We ran DFT (PBEsol) on half-Heusler MgCuBi(110) surface in F-43m (film 4.5 angstroms in thickness) and found that its work function is 3.68 eV.
In the lab, TiN (Fm-3m) shows a work function of 4.6 eV. We ran DFT (PBEsol) on the (110) surface of rock-salt TiN in Fm-3m (7.5 Å film) and found that its work function is 3.17 eV.
We ran DFT (PBE) on beta-MoGe2(001) surface in I4/mmm (film 8.2 angstroms in thickness) and found that its work function is 4.54 eV.
As measured, the (110) surface of W (Im-3m) has a work function of 5.27 eV ((110) face). When cubic W(110) surface in Im-3m (film 4.5 angstroms in thickness) is calculated with PW91, the work function is 4.70 eV.
When CuAu-type NaBi(110) surface (film 9.6 angstroms in thickness) is calculated with r2SCAN+D4, the work function is 3.03 eV.
When orthorhombic WRuO4(010) surface in Cmmm (film 10.2 angstroms in thickness) is calculated with DFT (PBE), the work function is 5.30 eV.
We ran PW91 on tetragonal Fe2RhCo(110) surface in P4/mmm (film 8.2 angstroms in thickness) and found that its work function is 4.57 eV.
We ran DFT (r2SCAN) on a (001)-oriented film of YNi (approx. thickness 11 Å, Al instead of the outermost Ni) and found that its work function is 3.48 eV.
We ran DFT (PBE) on the (010) surface of NbSn2 in Fddd (7.4 Å film) and found that its work function is 4.07 eV.
In experiments on Te (P3121), the work function is 4.7 eV (polycrystal, preferred literature value). We ran DFT (LDA) on the (0001) surface of trigonal Te in P3121 (9.9 Å film) and found that its work function is 4.56 eV.
We ran DFT (PBEsol) on cubic Ni2GaAl(110) surface in Fm-3m (film 6.1 angstroms in thickness) and found that its work function is 4.81 eV.
When cubic ScN(001) surface (film 15.8 angstroms in thickness) is calculated with DFT (PBE), the work function is 3.57 eV.
Measurements on SrAl4 (body-centred tetragonal, I4/mmm) find a work function of 3.05 eV (film, (001) face, UPS secondary electron cutoff). When tetragonal SrAl4(100) surface in I4/mmm (film 6.6 angstroms in thickness) is calculated with PBE+D3, the work function is 3.86 eV.
When a 2D sheet of monoclinic MoReS4 in Pm (3-layer slab) is calculated with WC, the work function is 4.56 eV.
We ran DFT (PBEsol) on the (11-20) surface of ScNbC2 in R-3m (9.5 Å film) and found that its work function is 3.52 eV.
When a (110)-oriented surface of tetrataenite (NiFe) (film 3.5 angstroms in thickness) is calculated with DFT (r2SCAN), the work function is 4.58 eV.
When the (0001) surface of MoAlSi in P3212 (6.6 Å film) is calculated with DFT (PBEsol), the work function is 4.21 eV.
When a sheet of W2S3Se in Cm (5 layers) is calculated with DFT (PBE) (remark: doubtful), the work function is 5.49 eV.
We ran optB86b-vdW on orthorhombic Ti2TaAl3(110) surface in Pmmm (film 6.9 angstroms in thickness) and found that its work function is 4.56 eV.
Experiment gives the (110) surface of Mo (Im-3m) a work function of 4.95 eV ((110) face). We ran DFT (LDA) on cubic Mo(110) surface in Im-3m (film 11.0 angstroms in thickness) and found that its work function is 4.83 eV.
We ran DFT (PBE) on ThCr2Si2-type BaNi2As2(101) surface (film 11.5 angstroms in thickness) and found that its work function is 4.17 eV.
We ran BLYP on hexagonal Cr2AsSb(11-20) surface in P-6m2 (film 3.8 angstroms in thickness) and found that its work function is 4.70 eV.
When monoclinic WMoSi4(100) surface in C2/m (film 7.8 angstroms in thickness) is calculated with revPBE, the work function is 4.33 eV.
When In incorporated on the Ta sublattice in a sheet of TaS2 (25% In substitution) is calculated with DFT (LDA) (remark: doubtful: differences from other cells or methods may come from unequal k-meshes, smearings or other settings), the work function is 5.44 eV.
When orthorhombic Ba3Al2Si2(010) surface in Immm (film 10.2 angstroms in thickness) is calculated with DFT (r2SCAN), the work function is 2.81 eV.
We ran PW91 on a (001)-oriented film of Y2Al3As2 (ca. 14 Å thick, in the ordered crystal's own setting, outermost As sites occupied by Bi) and found that its work function is 3.82 eV.
When the (100) surface of BaPtSi3 in I4mm (4.4 Å film) is calculated with DFT (PBEsol), the work function is 3.62 eV.
When monoclinic RuVO4(010) surface in P21/c (film 4.8 angstroms in thickness) is calculated with DFT (r2SCAN), the work function is 5.67 eV.
When a (001)-oriented film of TaC (with a thickness of about 9 Å) is calculated with DFT (PBE), the work function is 3.32 eV.
When L10 TiAl(110) surface (film 9.9 angstroms in thickness) is calculated with DFT (PBEsol), the work function is 4.10 eV.
We ran DFT (PBE) on a (001)-oriented film of Cr (approx. thickness 10 Å, Mn instead of the outermost Cr) (remark: doubtful) and found that its work function is 3.85 eV.
When the (001) surface of CoNi2Si6 in Immm (5.7 Å film) is calculated with DFT (PBE), the work function is 5.04 eV.